Computed values

At the PBEsol level, MgZnO₂ [Pmmn, no. 59] shows a lattice constant a of 3.008 Å, a lattice parameter b of 4.241 Å, a unit-cell parameter c of 5.987 Å, a density of 5.292 g/cm^3, a mean nearest-neighbour distance of 2.105 Å and a shortest interatomic contact of 2.099 Å. According to PBEsol, MgRh₆P₄ [P6̄m2, no. 187] has a lattice constant a of 6.993 Å and a unit-cell parameter c of 3.519 Å. Experimentally, it has a = 7.029, c = 3.519 Å (X-ray diffraction). According to PBEsol, Pt_Ni in hexagonal close-packed Ni (dopant: Pt, 4.17%) has a lattice constant a of 2.463 Å, a unit-cell parameter c of 4.047 Å, an average distance from the dopant site to its 12 nearest neighbors of 2.511 Å and a volumetric strain based on volume per atom of 2.241 %. At the PBEsol level, VPO₅ [C2/m, no. 12] shows a lattice constant a of 8.893 Å, a lattice parameter b of 6.203 Å, a unit-cell parameter c of 6.202 Å, a density of 3.249 g/cm^3, a mean nearest-neighbour distance of 1.551 Å and an interaxial angle β in the conventional cell of 104.7 °. According to PBE, Zn_Si (next to 4 Si and 4 Zr) in C49 ZrSi₂ (+1.2% biaxial strain in the (001) plane, 1/20 doping) has a lattice constant a of 3.750 Å, a lattice parameter b of 14.98 Å, a unit-cell parameter c of 3.658 Å, an average distance from the dopant site to its 8 nearest neighbors of 2.759 Å and a volumetric strain based on volume per atom of 0.130 %. According to PBE, Sn substituting for Si (site 4 of 6) in IrNiSi2 [Pmm2] (8.33% Sn) has a lattice constant a of 2.930 Å, a lattice parameter b of 3.592 Å, a unit-cell parameter c of 15.10 Å, an average distance from the dopant site to its 6 nearest neighbors of 2.522 Å and a volumetric strain based on volume per atom of 3.132 %. According to PBE, NiAs-type NiBi has a lattice constant a of 4.183 Å, a unit-cell parameter c of 5.244 Å, a density of 11.19 g/cm^3, a mean nearest-neighbour distance of 2.685 Å and a shortest interatomic contact of 2.622 Å. When it is measured, a = 4.07, c = 5.35 Å (NiAs type). According to PBEsol, Hf_Ti (next to 2 C and 4 N) in Ti₅C₂N₃ [I4/mmm, no. 139] (dopant: Hf, 10%) has a lattice constant a of 3.022 Å, a unit-cell parameter c of 21.43 Å, an average distance from the dopant site to its 6 nearest neighbors of 2.163 Å and a volumetric strain based on volume per atom of 2.695 %. At the r2SCAN level, Sc₃In₂N₅ [C2/m, no. 12] shows a lattice constant a of 10.23 Å, a lattice parameter b of 4.574 Å, a unit-cell parameter c of 7.217 Å, a density of 6.026 g/cm^3, a mean nearest-neighbour distance of 2.247 Å and an interaxial angle β in the conventional cell of 134.8 °. According to PBEsol, Bi_Sn (site 1 of 2) in Au₃Ag₃Sn₂ [P6̄m2, no. 187] (dopant: Bi, 16.7%) has a lattice constant a of 6.058 Å, a unit-cell parameter c of 4.709 Å, an average distance from the dopant site to its 12 nearest neighbors of 3.044 Å and a volumetric strain based on volume per atom of 1.644 %. According to PBEsol, ZrTiO4 [C2/m] has a lattice constant a of 12.71 Å, a lattice parameter b of 3.867 Å, a unit-cell parameter c of 6.769 Å, a density of 4.239 g/cm^3, a mean nearest-neighbour distance of 1.910 Å and an interaxial angle β in the conventional cell of 107.0 °. Experimentally, ZrTiO4 (orthorhombic, Pbcn) has a density of 5.15 g/cm³ (theoretical density from unit cell). At the PBE level, Br_S in Pt₃Bi₂S₂ [I2₁3, no. 199] (1/8 substitution) shows a lattice constant a of 8.607 Å, an average distance from the dopant site to its 3 nearest neighbors of 2.561 Å and a volumetric strain based on volume per atom of 1.605 %. At the rVV10 level, Ga4TeSe3 [P3m1] shows a lattice constant a of 3.931 Å and a unit-cell parameter c of 16.28 Å. According to PBEsol, Ta2WCN2 [Amm2] has a lattice constant a of 2.852 Å, a lattice parameter b of 8.775 Å, a unit-cell parameter c of 5.055 Å, a density of 15.38 g/cm^3, a mean nearest-neighbour distance of 2.197 Å and a shortest interatomic contact of 2.179 Å. At the PBE level, Ni substituting for Zn in Be4PdZn [F-43m] (1 in 4) shows a lattice constant a of 6.155 Å, an average distance from the dopant site to its 16 nearest neighbors of 2.542 Å and a volumetric strain based on volume per atom of -1.504 %. According to PBEsol, η2-AlCu [C2/m, no. 12] has a lattice constant a of 11.96 Å, a lattice parameter b of 4.056 Å, a unit-cell parameter c of 6.833 Å, a density of 5.524 g/cm^3, a mean nearest-neighbour distance of 2.444 Å and an interaxial angle β in the conventional cell of 124.8 °. Experiment gives it a density of 5.31 g/cm³ (η). According to rev-vdW-DF2, CuSn₃O₄ [I4mm, no. 107] has a lattice constant a of 5.406 Å, a unit-cell parameter c of 9.542 Å, a density of 5.760 g/cm^3, a mean nearest-neighbour distance of 2.061 Å and a mean interlayer distance of 4.771 Å. According to PBE, an ultrathin sheet of Bi₂Se₂Te has a lattice constant a of 4.269 Å, a lattice parameter b of 7.392 Å, a mean nearest-neighbour distance of 2.964 Å, an out-of-plane distance between the outermost atoms of 7.299 Å and a Bi–neighbour distance averaged over the 6 closest atoms of 3.077 Å. At the r2SCAN level, HfZr₃N₄ [Imm2, no. 44] shows a lattice constant a of 3.176 Å, a lattice parameter b of 10.94 Å and a unit-cell parameter c of 5.502 Å. At the PBE level, InGaN₂ [Pmc2₁, no. 26] shows a lattice constant a of 3.382 Å, a lattice parameter b of 5.914 Å, a unit-cell parameter c of 5.515 Å, a density of 6.399 g/cm^3, a mean nearest-neighbour distance of 2.023 Å and a shortest interatomic contact of 1.964 Å. According to PBE, Nb2CN [Imm2] has a lattice constant a of 3.008 Å, a lattice parameter b of 5.737 Å and a unit-cell parameter c of 5.213 Å. At the PBE level, Ti substituting for Nb in Ta2NbC2Si [I4mm] (1 in 5) shows a lattice constant a of 3.080 Å, a unit-cell parameter c of 17.78 Å, an average distance from the dopant site to its 5 nearest neighbors of 2.152 Å and a volumetric strain based on volume per atom of -0.582 %. At the PBEsol level, wurtzite InP shows a lattice constant a of 4.142 Å, a unit-cell parameter c of 6.799 Å, a density of 4.792 g/cm^3, a mean nearest-neighbour distance of 2.539 Å and a shortest interatomic contact of 2.539 Å. Measurements on InP (F-43m) find a density of 4.81 g/cm³. Measurements on InP (P63mc) find a = 4.142, c = 6.801 Å (nanostructure, X-ray diffraction). According to PBEsol, galena (PbS) [Fm-3m] has a lattice constant a of 5.895 Å, a density of 7.759 g/cm^3, a mean nearest-neighbour distance of 2.947 Å and a shortest interatomic contact of 2.947 Å. In the lab, it shows a = 5.936 Å (galena) and a density of 7.596 g/cm³ (galena, calculated from lattice constants, X-ray cell).